With HSE, we obtain for the neutral Cu vacancy (V$_{\mathrm{Cu}}$) (9-fold site) in La$_{3}$Cu$_{4}$Zn$_{7}$ (C2/m) (28-atom cell) a DOS within ~0.4 eV of E$_{F}$ of 0.486 states/eV per atom.

Calculations on an As dopant on a Si site (As$_{\mathrm{Si}}$) in ZrPd$_{2}$Si$_{2}$ (I4/mmm) (1 in 10) with r2SCAN+rVV10 yield a DOS within ~0.4 eV of E$_{F}$ of 0.459 states/eV per atom.

Calculations on LaAl (Cmcm) with HSE12s yield a DOS within ~0.4 eV of E$_{F}$ of 0.528 states/eV per atom.

With r²SCAN, we obtain for Mo substituting for W in Ta3W (P4/mmm) (1 in 8) a DOS within ~0.4 eV of E$_{F}$ of 1.048 states/eV per atom.

With r2SCAN+SOC, we obtain for a neutral H interstitial in Nb2Pt9Au (P4/mmm) (24-atom cell) a DOS within ~0.4 eV of E$_{F}$ of 0.405 states/eV per atom.

With DFT-LDA, we obtain for a Si dopant on an Ag site (Si$_{\mathrm{Ag}}$) in AgInSe$_{2}$ (R$\bar{3}$m) (1 in 7) a DOS within ~0.4 eV of E$_{F}$ of 0.228 states/eV per atom.

With GAM, we obtain for a neutral vanadium-on-Ru antisite defect in VRu$_{4}$Ge$_{3}$ (I4/mmm) (32-atom cell) a DOS within ~0.4 eV of E$_{F}$ of 0.534 states/eV per atom, a near-E$_{F}$ spin polarization of 26.84 %, a total magnetic moment per cell of 1.315 Bohr magnetons and a largest on-site spin moment of 0.785 Bohr magnetons.

With HSE, we obtain for a Bi dopant on a Se site (Bi$_{\mathrm{Se}}$) in ordered Sc$_{2}$Se$_{0.5}$Te$_{2.5}$ (C2/m) (1 in 4) a DOS within ~0.4 eV of E$_{F}$ of 0.171 states/eV per atom.

With r²SCAN, we obtain for Pt5B2 (C2/c) a DOS within ~0.4 eV of E$_{F}$ of 0.348 states/eV per atom.

With HSE, we obtain for a La dopant on a Sr site (La$_{\mathrm{Sr}}$) in Sr$_{2}$Pd$_{4}$GeAs$_{3}$ (C222) (1 in 6) a DOS within ~0.4 eV of E$_{F}$ of 0.404 states/eV per atom.

With r²SCAN, we obtain for ZrScAl$_{6}$ (Fm$\bar{3}$m) a DOS within ~0.4 eV of E$_{F}$ of 0.319 states/eV per atom and a mixing energy relative to ScAl$_{3}$ and ZrAl$_{3}$ in the Pm$\bar{3}$m structure of -7.514 meV per atom.

In experiments on Mn3Sn (P63/mmc), the ordered moment is 3 μB (hexagonal, AB-stacked breathing kagome, for Mn, neutron diffraction). With BEEF-vdW, we obtain for hexagonal Mn$_{3}$Sn (P6$_{3}$/mmc) a DOS within ~0.4 eV of E$_{F}$ of 0.965 states/eV per atom, a near-E$_{F}$ spin polarization of -39.90 % and a largest on-site spin moment of 3.309 Bohr magnetons.

With DFT-LDA, we obtain for a Ni dopant on an Ir site (Ni$_{\mathrm{Ir}}$) in CaMnIrGe$_{2}$ (I$\bar{4}$m2) (11.1% Ni) a DOS within ~0.4 eV of E$_{F}$ of 0.592 states/eV per atom, a near-E$_{F}$ spin polarization of -31.65 %, a total magnetic moment per cell of 21.46 Bohr magnetons and a largest on-site spin moment of 2.446 Bohr magnetons.

With HSE, we obtain for AlTaC$_{2}$ (P3m1) a DOS within ~0.4 eV of E$_{F}$ of 0.066 states/eV per atom.

Calculations on Y$_{2}$RhPd (P4/mmm) with HSE yield a DOS within ~0.4 eV of E$_{F}$ of 0.476 states/eV per atom.

Calculations on a neutral Se vacancy (6-fold site) in Ca6YSe8 (Fm-3m) (30-atom cell) with MS1 yield a DOS within ~0.4 eV of E$_{F}$ of 0.004 states/eV per atom.

With GGA-PBEsol, we obtain for a Sb dopant on a Bi site (Sb$_{\mathrm{Bi}}$) in Mg$_{4}$Ag$_{5}$Bi (P4/mmm) (1 in 4) (remark: doubtful) a DOS within ~0.4 eV of E$_{F}$ of 0.272 states/eV per atom.

With GGA-PBEsol, we obtain for Ca4Au6In2Al7Ga (I-42m) a DOS within ~0.4 eV of E$_{F}$ of 0.404 states/eV per atom and a mixing energy relative to Ca$_{2}$Au$_{3}$InGa$_{4}$ and Ca$_{2}$Au$_{3}$InAl$_{4}$ in the P$\bar{4}$m2 structure of 7.000 meV per atom.

Calculations on the neutral Mg vacancy (V$_{\mathrm{Mg}}$) (site 2 of 3) in Mg$_{5}$Au$_{4}$Ge (P4/mmm) (40-atom cell) with GGA-PBEsol yield a DOS within ~0.4 eV of E$_{F}$ of 0.281 states/eV per atom.

Calculations on a La dopant on an Y site (La$_{\mathrm{Y}}$) in Mg$_{2}$YPd$_{4}$Al (R$\bar{3}$m) (1 in 4) with HSE yield a DOS within ~0.4 eV of E$_{F}$ of 0.331 states/eV per atom.

With r²SCAN, we obtain for ordered Mo0.5W0.5Ti2Al3 (Cm) a DOS within ~0.4 eV of E$_{F}$ of 0.675 states/eV per atom and a mixing energy relative to WTi$_{2}$Al$_{3}$ and MoTi$_{2}$Al$_{3}$ in the Amm2 structure of -0.099 meV per atom.

With DFT-LDA, we obtain for a Mo dopant on a Ta site (Mo$_{\mathrm{Ta}}$) in TaCr$_{2}$ (Fd$\bar{3}$m) (25% Mo) a DOS within ~0.4 eV of E$_{F}$ of 1.208 states/eV per atom.

With r2SCAN+SOC, we obtain for a neutral Zr interstitial in Mg2Zr2Ti (I4/mmm) (65-atom cell) a DOS within ~0.4 eV of E$_{F}$ of 0.716 states/eV per atom.

With AM05, we obtain for ordered Hf$_{0.125}$Zr$_{0.875}$N (P$\bar{6}$m2) a DOS within ~0.4 eV of E$_{F}$ of 0.273 states/eV per atom.